Ba2FeTaO6 (space group P4/mmm), +1.6% biaxial strain in the (001) plane; BLYP (remark: not the ground state); volume: 14.6 Å³ per atom
SrPtSb (space group P63/mmc); GGA-PBEsol; volume: 26.3 Å³ per atom
Ir7Ge3Si (space group P-6m2, #187); MACE-MPA-0 (machine-learned potential); volume: 15.3 Å³ per atom
IrSn4 (space group Ccce, #68), -2% uniaxial strain along [001]; GGA-PBEsol; volume: 22.5 Å³ per atom [lab value: unstrained IrSn4 (I41/acd): volume = 22.66 Å³/atom (diffraction)]
Au5Al (space group P4/mmm, #123), +0.8% biaxial strain in the (001) plane; r²SCAN; volume: 17.3 Å³ per atom
In3P2Sb (space group I4/mmm, #139), at 2 GPa; MACE-MPA-0 (machine-learned potential); volume: 23.0 Å³ per atom
Pb3In4O9 (space group R32, #155); r²SCAN; volume: 14.8 Å³ per atom
CaP4 (space group P2_1/c, #14); r²SCAN; volume: 23.1 Å³ per atom
MoH3F3 (space group R3m); HSE06+D3; volume: 8.3 Å³ per atom
YPt2Ni (space group P4/mmm, #123); BEEF-vdW; volume: 16.9 Å³ per atom
In3GaP2As2 (space group Cmm2, #35); r²SCAN; volume: 25.6 Å³ per atom
ScNbN2 (space group P3m1, #156); PET-OMAD-S (machine-learned potential); volume: 10.7 Å³ per atom
C6HF5O (space group Cc), -1% uniaxial strain along [100]; r²SCAN+D3(BJ)-ATM; volume: 11.1 Å³ per atom [lab value: unstrained C6HF5O (Cc): volume = 12.02 Å³/atom (292 K, diffraction)]
In2Si (space group Fm-3m, #225); PET-OMat-S (machine-learned potential); volume: 26.0 Å³ per atom
WMo2S2Se4 (space group Cm, #8); r²SCAN+D3(BJ); volume: 19.7 Å³ per atom
PbSiGe2 (space group Pmm2, #25); r²SCAN; volume: 26.2 Å³ per atom
CrCoPt2 (space group P4/mmm, #123), +4.5% biaxial strain in the (001) plane; GGA-PBEsol (remark: doubtful); volume: 13.8 Å³ per atom [lab value: unstrained CrCoPt2 (P4/mmm): volume = 13.66 Å³/atom (diffraction)]
CaMg5As4 (space group P-3m1, #164), +1% biaxial strain in the (0001) plane; r²SCAN; volume: 22.5 Å³ per atom
Ti2Ru5 (space group R-3m, #166); HSE; volume: 14.2 Å³ per atom
Mo4GaGeC2 (space group P-6m2, #187); PET-MAD-S 1.6 (machine-learned potential); volume: 13.3 Å³ per atom
C10H8BrSb3O2 (space group P21/m); r²SCAN+D3(BJ); volume: 14.0 Å³ per atom
KMg4PAs2 (space group P4/mmm, #123), at 4 GPa; GGA-PBEsol; volume: 21.7 Å³ per atom
C22H12S4 (space group P-1, #2); rVV10 (remark: doubtful: the cell isn't fully relaxed); volume: 10.8 Å³ per atom [lab value: volume = 10.92 Å³/atom (93 K, diffraction)]
Cd3P2O8 (space group P-1, #2); HSE; volume: 13.6 Å³ per atom [lab value: Cd3P2O8 (Cmce): volume = 12.59 Å³/atom (diffraction)]